## CaPbTi$_{2}$O$_{6}$ in P4mm, #99
PBE results
m$_{e}$*: 0.92 m_0

## In$_{4}$As$_{3}$Sb in Amm2, #38, (001) biaxial strain, ε$_{∥}$ = -4.5%, ε$_{⊥}$ = 0
PBE results
energy relative to the unstrained structure: 44.73 meV/atom
direction-averaged in-plane stress σ$_{ip}$ (positive for tension): -5.662 GPa

## Al4Br7 in R-3m
PET-MAD-S 1.6 (machine-learned potential) results
remark: without LO-TO splitting
maximum zone-center phonon frequency (no LO-TO splitting): 419 cm-1

## Cs$_{2}$HgTe in Fm$\bar{3}$m, #225
HSE06 results
calculated E$_{g}$: 2.20 eV

## Cu$_{2}$InScO$_{4}$ in C2/m, #12
PBEsol results
m$_{e}$*: 0.52 m_0

## Cu$_{4}$NCl in P$\bar{4}$3m, #215
SevenNet-l3i5 (machine-learned potential) results
enthalpy of formation: 0.30 eV/atom

## CsAgF3 perovskite in I4/mcm, +2.25% uniaxial strain along [110]
LDA results
density of states N(E) averaged over approximately E$_{F}$ ± 0.2 eV: 0.215 states/eV per atom
energy relative to the unstrained structure: 2.046 meV/atom
tension-positive uniaxial stress: 1.729 GPa

## B1-MoN in Fm-3m
PET-MAD-S 1.6 (machine-learned potential) results
enthalpy of formation: -0.11 eV/atom
experimental value: MoN (phase not stated): formation enthalpy = -70 kJ/mol

## Sr$_{2}$HfSnO$_{6}$ in I4/m, #87
MACE-MPA-0 (machine-learned potential) results
lowest optical-branch frequency at the BZ center (negative for an imaginary mode): -75.16 cm-1

## SiGe in P6$_{3}$/mmc, #194
r2SCAN results
remark: doubtful: it includes the strain energy of another functional's geometry
relative energy vs. the R3 polymorph: 445.7 meV/atom

## InCuO in Cmme
PBEsol results
lattice parameter a: 5.946 Å
b lattice parameter: 8.509 Å
cell parameter along the c axis: 4.038 Å
density: 6.320 g/cm³
average nearest-neighbor distance ⟨d$_{NN}$⟩: 1.992 Å
minimum first-shell coordination distance d$_{min}$ of O: 1.819 Å

## Ca2SnO4 in Pbam, -1.5% uniaxial strain along [001]
PBE results
lattice parameter a: 5.798 Å
b lattice parameter: 9.895 Å
cell parameter along the c axis: 3.253 Å
density: 4.677 g/cm³
average nearest-neighbor distance ⟨d$_{NN}$⟩: 2.176 Å
minimum first-shell coordination distance d$_{min}$ of Sn: 2.062 Å
experimental value: Ca2SnO4 (orthorhombic Pb2PtO4-type, Pbam): a = 5.75, b = 9.699, c = 3.266 Å (powder XRD, on the paper's own axes)

## GaAlSbBi in P3m1, #156
PW91 results
remark: doubtful
isotropic shear modulus μ (Hill approximation): 22.92 GPa
E$_{VRH}$: 58.27 GPa
C11: 75.35 GPa
C12: 32.67 GPa
C13: 18.64 GPa
C33: 91.04 GPa

## Ti$_{2}$NbVO$_{8}$ in Pmmm, #47
PBE results
density of states N(E) averaged over approximately E$_{F}$ ± 0.4 eV: 0.419 states/eV per atom
spin polarization around the Fermi energy: 60.04 %
highest spin moment of any atom: 1.091 Bohr magnetons

## TaMo$_{2}$Cu$_{2}$Al$_{6}$ in Cm, #8, (001) biaxial strain, ε = +0.8%
PET-OMat-S (machine-learned potential) results
cell volume per atom: 15.1 A^3/atom

## TlPbI2Br in Pmmm
AM05 results
calculated E$_{g}$: 0.81 eV

## Sn$_{3}$Si$_{2}$Ge$_{5}$ in R3m, #160
GFN1-xTB (tight binding) results
cell volume per atom: 26.0 A^3/atom

## hcp Mg, at 0.5 GPa
PBE results
lattice parameter a: 3.187 Å
cell parameter along the c axis: 5.146 Å
density: 1.783 g/cm³
average nearest-neighbor distance ⟨d$_{NN}$⟩: 3.163 Å
minimum first-shell coordination distance d$_{min}$ of Mg: 3.163 Å
distance from Mg to its farthest first-shell neighbor: 3.187 Å
experimental value: Mg (hcp, P63/mmc) at ambient pressure: density = 1.7 g/cm³ (293 K); Mg (hexagonal, P63/mmc) at ambient pressure: a = 3.203, c = 5.202 Å

## MnPt6Ni5 in P4/mmm
PET-OMat-S (machine-learned potential) results
C44: 115.4 GPa

## Mg3Sb2 in P-3m1
PBEsol results
lowest optical-branch frequency at the BZ center (negative for an imaginary mode): 75.12 cm-1

## Pd$_{4}$GeSi in C2/m, #12
MACE-MPA-0 (machine-learned potential) results
remark: doubtful
enthalpy of formation: -0.55 eV/atom

## LuVHg in Fmm2, #42, (010) biaxial strain, ε$_{∥}$ = -3%, ε$_{⊥}$ = 0
vdW-DF-cx results
magnetic moment per atom: 0.00 μ_B/atom

## TiTa3NbC5 in R3m, -1% uniaxial strain along [0001]
RPBE results
density of states N(E) averaged over approximately E$_{F}$ ± 0.2 eV: 0.285 states/eV per atom

## Ni$_{2}$GaAs in Pmn2$_{1}$, #31
PBEsol results
remark: doubtful
DOS at E$_{F}$: 0.411 states/eV per atom

## O3-NaCoO$_{2}$, uniaxially strained by -3% along [0001]
PET-MAD-S 1.6 (machine-learned potential) results
cell volume per atom: 9.1 A^3/atom

## Si$_{3}$GeO$_{8}$ in P2, #3
PBEsol results
density: 4.905 g/cm³
average nearest-neighbor distance ⟨d$_{NN}$⟩: 1.773 Å
lattice parameter a: 4.137 Å
b lattice parameter: 5.110 Å
cell parameter along the c axis: 4.563 Å
angle β between the conventional lattice vectors a and c: 90.69 deg

## Mg4GeSiO8 in P3m1
rev-vdW-DF2 results
calculated E$_{g}$: 4.00 eV

## Mg$_{2}$PBr in R3m, #160
LDA results
remark: doubtful: the gap is so narrow that the bands may be inverted
m$_{e}$*: 0.14 m_0

## SiSI2 in C2/m, +1.5% uniaxial strain along [010]
rVV10 results
calculated E$_{g}$: 0.00 eV

## In2AlP3 in P3m1, +0.8% uniaxial strain along [0001]
PBE results
m$_{e}$*: 0.09 m_0

## La$_{2}$Ti$_{2}$O$_{5}$Se in P4/mmm, #123
PBEsol results
cell volume per atom: 14.1 A^3/atom

## TiSiC$_{2}$ in P3m1, #156
rev-vdW-DF2 results
cell volume per atom: 11.8 A^3/atom